Calculated properties

* Ti-Cu compound TiCu (R-3m): r2SCAN meta-GGA density of states within about 0.2 eV of the Fermi level 1.204 states/eV per atom, mean Fermi velocity 3.381 10⁵ m/s
* GeSi5C6 (P3m1): SCAN computed smallest direct gap 3.516 eV
* baddeleyite-type TaNO, -3.6% strain along [001], no Poisson relaxation: CHGNet 0.3.0 (machine-learned potential) lowest optical phonon at the zone centre (negative if imaginary) 96.62 cm⁻¹
* ScPb2TaO6 (scandium lead tantalum oxide) (Amm2): DFT (PBEsol) (remark: doubtful: it includes the strain energy of another functional's geometry) formation energy -2.5 eV/atom
* ordered Zr0.5Ti0.5H (Pmmm), +3% strain along [010], no Poisson relaxation: DFT (PBEsol) density of states within about 0.2 eV of the Fermi level 0.612 states/eV per atom, mean Fermi velocity 2.763 10⁵ m/s, energy relative to the unstrained cell 4.779 meV/atom, uniaxial stress, positive in tension 5.369 GPa
* PbGe7 (lead germanide) (Pmm2): rSCAN computed band gap 0.0 eV
* MoSSe (P-6m2), (0001)-plane biaxial strain: +1.6%: DFT (PBEsol) computed band gap 0.3 eV [experiment: MoSSe (Janus 1H monolayer, P3m1): optical gap = 1.75 eV (monolayer, 77 K, photoluminescence)]
* W3MoS4Te4 (Pm): DFT (PBEsol) (remark: doubtful: it includes the strain energy of another functional's geometry) formation energy -0.4 eV/atom
* Ta-Mn-Co-Al compound TaMnCoAl (F-43m): DFT (PBE) computed smallest direct gap 0.159 eV
* V2RhB2 (vanadium rhodium boride) (Pnnm): DFT (PBE) formation energy -0.7 eV/atom
* ZnGeN2 (P3m1): DFT (PBE) density 5.751 g/cm³, mean distance to the nearest neighbour 1.893 Å, lattice constant a 3.214 Å, lattice constant c 5.358 Å, shortest distance from Zn to another atom 1.987 Å
* ordered Nb0.5Ta0.5C (P4/mmm): DFT (PBEsol) bulk modulus 334 GPa
* CuF2 (copper fluoride) (Pbca), +1% uniaxial strain parallel to [100]: HSEsol computed smallest direct gap 4.807 eV, largest spin moment on one atom 0.807 μB [experiment: CuF2 (P21/c): ordered moment = 0.75 μB (for Cu, at 1.9 K, by neutron diffraction, on a powder)]
* NbAs (I41md): CHGNet 0.3.0 (machine-learned potential) bulk modulus 161 GPa [experiment: bulk modulus = 180 GPa (tetragonal, high-pressure XRD)]
* Hg2STe (P3m1): DFT (PBEsol) density 7.770 g/cm³, lattice constant a 4.382 Å, lattice constant c 7.209 Å, mean distance from the Hg site to its 4 nearest neighbours 2.695 Å
* V2HfCN2 (P3m1): PET-OMAD-S (machine-learned potential) elastic constant C44 188.5 GPa
* NbWAl6 (P4/mmm), at 4 GPa: r2SCAN meta-GGA (remark: without LO-TO splitting) highest zone-center phonon 395 cm-1
* Bi4SbO4I (C2/m): DFT (PBEsol) volume 20 Å³/atom
* ZnSiN2 (R3m): SevenNet-0 (machine-learned potential) shear modulus (Hill average) 77.25 GPa, Young's modulus (Hill average) 202.3 GPa, elastic constant C11 293.9 GPa, elastic constant C12 115.4 GPa, elastic constant C13 104.8 GPa, elastic constant C33 360.2 GPa
* ordered NiGe0.375Si0.625 (Pm): PET-OMat-S (machine-learned potential) formation energy -0.4 eV/atom
* Ti-Ta-Co-Al compound TiTaCoAl3 (Amm2), (010)-plane biaxial strain: +1.5%: vdW-DF-cx volume 15 Å³/atom
* HfNiGeSi (Pm), -1.2% biaxial strain in the (001) plane: PET-OMat-S (machine-learned potential) volume 16 Å³/atom
* InBCO, ultrathin sheet: DFT (PBEsol) lowest optical phonon at the zone centre (negative if imaginary) 76.71 cm⁻¹
* YGa2AlN4 (yttrium gallium aluminum nitride) (P-42m): DFT (PBEsol) volume 13 Å³/atom
* Co-Al-Fe compound Co4Al3Fe (P4/mmm), (100)-plane biaxial strain: +3%: rev-vdW-DF2 magnetic moment 0.7 μB/atom
* RbSn2PCl6 (P4/mmm): DFT (PBE) volume 33 Å³/atom
* Mn-Co compound MnCo3 (P6_3/mmc): DFT (PBEsol) (remark: doubtful: the run may have ended in a false, metastable or unconverged electronic or spin state) magnetic moment 0.5 μB/atom [experiment: Co0.75Mn0.25 (alloy, Fm-3m): saturation moment per atom = 0.5 μB (magnetisation)]
* ordered Sn0.5Ge0.5 (Pmma): DFT (PBE) lattice constant a 4.371 Å, lattice constant b 4.393 Å, lattice constant c 6.244 Å, density 5.300 g/cm³, mean distance to the nearest neighbour 2.633 Å, shortest distance from Sn to another atom 2.687 Å
* Hf3Ti2NbN6 (hafnium titanium niobium nitride) (Amm2): PET-OMat-S (machine-learned potential) volume 11 Å³/atom
* Sr2Mg2CoF10 (strontium magnesium cobalt fluoride) (C2/m): r2SCAN meta-GGA largest spin moment on one atom 2.760 μB
* ordered Sc0.875Al0.125N (C2/m), +1% uniaxial strain parallel to [010]: MACE-MPA-0 (machine-learned potential) volume 11 Å³/atom
* CdZrO3 (cadmium zirconium oxide) (R3c), (10-10)-plane biaxial strain: +1%: HSE06@PBE computed band gap 4.1 eV